We ran PET-OMAD-S (machine-learned potential) on Sc3In2N5 (R-3m) and found that its shear modulus (Hill average) is 110.5 GPa, its Young's modulus (Hill average) is 277.7 GPa, its elastic constant C11 is 375.1 GPa, its elastic constant C12 is 116.3 GPa, its elastic constant C13 is 97.60 GPa and its elastic constant C33 is 341.9 GPa.
We ran GGA-PBEsol on hafnium germanate (P-4m2, #115) (on the lattice of HfTiO4) and found that its computed smallest direct gap is 0.909 eV.
We ran TPSS on RbNaH2 (rubidium sodium hydride) (P4/mmm, #123) and found that its electron effective mass is 0.51 m_e.
We ran r²SCAN on a 2D form of HfSeTe (+3.6% biaxial strain in its plane) and found that its electron affinity is 4.9 eV.
We ran HSE06@PBE on Li2TaNbS6 (lithium tantalum niobium sulfide) (R3, #146) (-2% biaxial strain in the (0001) plane) and found that its computed band gap is 1.7 eV.
We ran DFT-LDA on Ga2AlAs3 (P3m1) and found that its lowest optical phonon at the zone centre (negative if imaginary) is 55.76 cm⁻¹.
We ran GGA-PBE on Y2TiN2O2 (P-6m2, #187) (at 2.5 GPa) and found that its volume is 13 Å³/atom.
We ran GGA-PBEsol on Nb2MoCN2 (P3m1, #156) and found that its volume is 11 Å³/atom.
When PtNiSi2 (platinum nickel silicide) (Pmn21, #31) is calculated with r²SCAN, the density of states within about 0.2 eV of the Fermi level is 0.247 states/eV per atom.
When YSc2InN4 (yttrium scandium indium nitride) (I4/mmm, #139) (+2.25% uniaxial strain along [100], other dimensions held) is calculated with PET-MAD-S 1.6 (machine-learned potential) (remark: without LO-TO splitting), the highest zone-center phonon is 535 cm-1.
We ran GGA-PBEsol on InGaO3 (indium gallium oxide) (R-3, #148) (-0.5% uniaxial strain along [1-100]) and found that its lattice constant a is 5.225 Å, its lattice constant c is 14.13 Å, its density is 6.907 g/cm³, its mean distance to the nearest neighbour is 1.986 Å, its shortest distance from In to its first shell of neighbours is 2.107 Å and its longest distance from In to its first shell of neighbours is 2.280 Å.
When AsSbSeTe2 (R3m, #160) is calculated with r2SCAN+rVV10, the volume is 29 Å³/atom.
When CuCoAl2 intermetallic (P4/mmm, #123) is calculated with DFT-LDA, the elastic Debye temperature is 527.9 K.
When silicon carbide (P63/mmc, #194) is calculated with r²SCAN (remark: doubtful: it includes the strain energy of another functional's geometry), the formation energy is 0.5 eV/atom. When SiC (phase not stated) is measured, the formation enthalpy is -65.3 kJ/mol (298 K, marked uncertain).
When GdZnTl intermetallic (P63/mmc, #194) (+1.6% biaxial strain in the (0001) plane, other dimensions held) is calculated with PBE+U (remark: doubtful), the density of states within about 0.2 eV of the Fermi level is 0.461 states/eV per atom and the spin polarisation near the Fermi level is -11.31 %.
When TlCuO (P4322) is calculated with r²SCAN, the hole mass (harmonic mean over directions) is 1.822 m_e.
We ran PET-OMAD-S (machine-learned potential) on PbSrTa2O6 (lead strontium tantalum oxide) (P4/mmm, #123) (+1.5% biaxial strain in the (110) plane) and found that its volume is 13 Å³/atom.
We ran rSCAN on RhCo (R-3m) (at 4.5 GPa) and found that its computed band gap is 0.0 eV.
We ran SevenNet-0 (machine-learned potential) on Ce2YScO6 (cerium yttrium scandium oxide) (P3m1, #156) and found that its lowest optical phonon at the zone centre (negative if imaginary) is 59.27 cm⁻¹.
When a sheet of SnO (+1.6% biaxial strain in its plane) is calculated with MACE-MPA-0 (machine-learned potential), the lowest optical phonon at the zone centre (negative if imaginary) is 77.64 cm⁻¹.
We ran GGA-PBE on Ba2Sr2MoRuO8 (Amm2, #38) and found that its volume is 15 Å³/atom.
We ran GFN1-xTB (tight binding) on rock-salt titanium carbide (Fm-3m, #225) (at 6 GPa) and found that its volume is 10 Å³/atom. As measured, TiC (Fm-3m) at ambient pressure has a volume of 10.13 Å³/atom (diffraction).
We ran rigid-ion Morse (force field) on SrCaSn2O6 (P4/mmm) and found that its volume is 13 Å³/atom.
When Cd3ZnS3Se (R3m) is calculated with GGA-PBEsol, the lattice constant a is 8.143 Å, the lattice constant c is 10.03 Å, the density is 4.995 g/cm³ and the mean distance to the nearest neighbour is 2.422 Å.